## ordered BaZr0.5Ti0.5O3 (space group Fm-3m, #225), at 6 GPa
PET-OMAD-S+D3(BJ) (machine-learned potential) results
volume per atom: 13 Å³/atom

## RuCo3Si8 (space group R-3m, #166)
DFT-PBE results
lattice constant a: 3.788 Å
cell parameter along the c axis: 38.79 Å
theoretical density: 5.193 g cm⁻³
average nearest-neighbor distance ⟨d_NN⟩: 2.313 Å
minimum first-shell coordination distance d_min of Co: 2.262 Å
longest Co bond length in the first coordination shell: 2.336 Å

## WVS2Te2 (space group P3m1, #156), +3% biaxial strain in the (0001) plane
DFT-PBE results
electronic density of states at the Fermi level N(E_F): 0.356 states/eV per atom
near-E_F spin polarization: -67.04 %
largest atomic spin magnetic moment: 0.926 μB

## ordered W0.25Mo0.75S2 (space group Pmm2, #25)
DFT-PBE results
calculated band gap: 0.8 eV

## Ni3Ag3Al2 (space group Pmm2), +2% biaxial strain in the (001) plane, other dimensions held
EAM (force field) results
energy relative to the unstrained structure: 8.707 meV per atom
half-trace of the in-plane stress tensor (compression negative): 4.411 GPa

## MgMn7O8 (space group Cm)
DFT-r2SCAN results
largest atomic spin magnetic moment: 4.420 μB

## TiZr2N3 (space group P-3m1, #164)
AM05 results
electronic DOS in a window of about ±0.2 eV centered on the Fermi energy: 0.355 states/eV per atom

## ordered Nb0.5Ta0.5C (space group P4/mmm, #123)
LAK results
formation enthalpy: -0.7 eV atom⁻¹

## SC16 GaAs (space group Pa-3)
WC results
remark: doubtful: it includes the strain energy of another functional's geometry
E − E(NiAs-type): -177.5 meV per atom

## AsVSe4 (space group P-6m2, #187), on the lattice of SbVSe4
PBE+D3(BJ) results
average nearest-neighbor distance ⟨d_NN⟩: 2.609 Å
mean bond length between the As site and its 6 nearest neighbours: 2.682 Å

## L12 Fe3Pt (space group Pm-3m)
DFT-PBEsol results
volume per atom: 12 Å³/atom
measured: volume 14.49 Å³/atom (diffraction)

## HfPtSSe3, nanosheet
DFT-PBEsol results
calculated band gap: 0.6 eV

## HfTiWSi6 (space group P2, #3)
LAK results
formation enthalpy: -0.3 eV atom⁻¹

## BiInGa2O6 (space group R-3, #148), R-3 order with 100% unlike pairs
DFT-r2SCAN results
average electron effective mass: 0.69 m0

## HfTi4N5 (space group I4/m), -1.6% uniaxial strain along [100]
DFT-PBE results
cell parameter along the c axis: 4.339 Å
theoretical density: 7.316 g cm⁻³
average nearest-neighbor distance ⟨d_NN⟩: 2.102 Å
minimum first-shell coordination distance d_min of N: 2.073 Å
longest N bond length in the first coordination shell: 2.192 Å
strain averaged over the two transverse directions: 0.330 %

## PbZnS2 (space group Cm, #8), +0.75% biaxial strain in the (010) plane
DFT (LDA) results
average electron effective mass: 0.20 m0